First-principles data

- orthorhombic BCr, uniaxially strained by -2% along [010]: PET-OMat-S (machine-learned potential) (remark: without LO-TO splitting) top optical phonon 817 cm-1
- osbornite (NTi), +2% biaxial strain parallel to (001), zero out-of-plane strain: GFN1-xTB (tight binding) (remark: without LO-TO splitting) top optical phonon 282 cm-1
- β-Si3N4 (P63/m), -2.4% biaxial strain in the (0001) plane: GGA-PBEsol (remark: without LO-TO splitting) top optical phonon 1076 cm-1; vs measured: unstrained Si3N4 (beta, P63/m): highest zone-centre phonon = 1045 cm⁻¹ (ceramic, 300 K, micro-Raman)
- lonsdaleite Ge: GGA-PBEsol (remark: without LO-TO splitting) top optical phonon 288 cm-1; vs measured: highest zone-centre phonon = 299 cm⁻¹ (4-layer polytype, powder, Raman)
- N3Sc2Y (P-3m1): PET-MAD-S 1.6+D3(BJ) (machine-learned potential) (remark: without LO-TO splitting) top optical phonon 645 cm-1
- Pb3Mo2O7 (I4/mmm): MACE-MPA-0 (machine-learned potential) (remark: without LO-TO splitting) top optical phonon 507 cm-1
- Al3Co (Pm-3m), uniaxially strained by -3% along [111]: CHGNet 0.3.0 (machine-learned potential) (remark: without LO-TO splitting) top optical phonon 349 cm-1
- C3O8Si (C2): GGA-PBEsol (remark: without LO-TO splitting) top optical phonon 1231 cm-1